{"compound": "tetragonal CaAuZn₂Ge", "space_group": "I4mm, no. 107", "method": "HISS", "mean density of states in a window of roughly ±0.2 eV centred on EF [states/eV per atom]": 0.254}
{"compound": "cubic FeRhCoSi", "space_group": "F4̄3m, no. 216", "system": "[001] axis strained uniaxially by -2%", "method": "r²SCAN", "remark": "without LO-TO splitting", "highest optical phonon frequency at Γ [cm^-1]": 300}
{"compound": "tetragonal titanium diantimonide", "space_group": "P4/nmm, no. 129", "method": "MS1", "V/N [Å³/atom]": 22.2, "observed": "TiSb2 (I4/mcm): volume 21.51 Å³/atom (293 K, diffraction)"}
{"compound": "SrGe4O9", "space_group": "C2", "method": "PBEsol", "calculated bandgap energy [eV]": 3.07}
{"compound": "trigonal CsGaPH", "space_group": "P3m1, no. 156", "method": "WC", "calculated bandgap energy [eV]": 1.24}
{"compound": "rhombohedral Cd₂Zn₂SSe₃", "space_group": "R3m, no. 160", "method": "LDA+U", "directionally averaged hole effective mass (harmonic mean) [mₑ]": 0.225}
{"compound": "NbW5", "space_group": "P-3m1", "method": "SevenNet-l3i5 (machine-learned potential)", "elastic constant C44 [GPa]": 79.13, "Voigt-Reuss-Hill Poisson ratio ν_VRH": 0.379, "polycrystalline longitudinal sound velocity [km s⁻¹]": 4.837, "transverse wave speed cT in a polycrystalline solid [km s⁻¹]": 2.139, "θD from elastic constants [K]": 282.8}
{"compound": "monoclinic Cs₃RbCu₂P₂", "space_group": "Pm, no. 6", "system": "(100) in-plane biaxial strain of -3.6%", "method": "PBEsol+D3(BJ)", "calculated bandgap energy [eV]": 0.85}
{"compound": "monoclinic Fr₂Na₃Br₄Cl", "space_group": "C2/m, no. 12", "method": "DD-r²SCANH", "calculated bandgap energy [eV]": 6.87}
{"compound": "WZ indium arsenide", "system": "[112̄0] axis strained uniaxially by +1%", "method": "PET-MAD-S 1.6 (machine-learned potential)", "V/N [Å³/atom]": 28.6, "observed": "unstrained InAs (F-43m): volume 27.79 Å³/atom (diffraction)"}
{"compound": "rhombohedral SrGa₃", "space_group": "R3̄m, no. 166", "method": "PBEsol", "remark": "without LO-TO splitting", "highest optical phonon frequency at Γ [cm^-1]": 193}
{"compound": "tetragonal ordered Sr₀.₅Ca₀.₅O", "space_group": "P4/nmm, no. 129", "system": "2:2 superlattice", "method": "HSE06+BSE", "refractive index n at 589 nm with electron-hole interaction": 2.074}
{"compound": "tetragonal HgSb₂", "space_group": "I4₁22, no. 98", "method": "LAK", "calculated bandgap energy [eV]": 0.00}
{"compound": "monoclinic Ca₂Si₃", "space_group": "C2/m, no. 12", "method": "PBEsol", "formation enthalpy [eV/atom]": -0.18}
{"compound": "rhombohedral zinc silicon nitride", "space_group": "R3m, no. 160", "system": "at a pressure of 10 GPa", "method": "HSE06", "calculated smallest valence-to-conduction band gap at the same k-point [eV]": 2.293}
{"compound": "hexagonal BaPtSb", "space_group": "P6̄m2, no. 187", "method": "PBEsol", "resistivity ρ at 300 K [uOhm cm]": 55.1}
{"compound": "tetragonal ScLi₂Sb", "space_group": "P4/mmm, no. 123", "method": "PBEsol", "B0 [GPa]": 46}
{"compound": "cubic perovskite BaNbO₃", "space_group": "Pm3̄m, no. 221", "method": "MACE-MPA-0 (machine-learned potential)", "remark": "without LO-TO splitting", "highest optical phonon frequency at Γ [cm^-1]": 447}
{"compound": "rhombohedral ordered CaS₀.₅Se₀.₅", "space_group": "R3̄m, no. 166", "system": "(0001) in-plane biaxial strain of +0.75%", "method": "OFR2", "calculated smallest valence-to-conduction band gap at the same k-point [eV]": 3.134}
{"compound": "chalcopyrite ZnSiAs2", "space_group": "I-42d", "system": "at 2 GPa", "method": "PBEsol", "remark": "doubtful", "ε∞ (isotropic average)": 12.72, "zero-frequency electronic refractive index (directional average)": 3.566, "observed": "ZnSiAs2 (I-42d) at ambient pressure: electronic permittivity 10.308 (in the basal plane), refractive index 3.1 (experimental value quoted from a compilation)"}
{"compound": "monoclinic SnSi₄GeC₄", "space_group": "Cm, no. 8", "method": "optB88-vdW", "remark": "doubtful: it includes the strain energy of another functional's geometry", "formation enthalpy [eV/atom]": 0.22}
{"compound": "InB3N4", "space_group": "P-4m2", "method": "PET-OMat-S (machine-learned potential)", "B0 [GPa]": 274}
{"compound": "tetragonal Ba₂SeH₂", "space_group": "I4/mmm, no. 139", "system": "(100) in-plane biaxial strain of -1%", "method": "HSE06", "minimum optical phonon frequency ω_min at the Γ point (imaginary modes negative) [cm^-1]": 72.72}
{"compound": "trigonal Sc₃InO₆", "space_group": "P3̄m1, no. 164", "method": "LDA", "remark": "doubtful: it includes the strain energy of another functional's geometry", "formation enthalpy [eV/atom]": -3.30}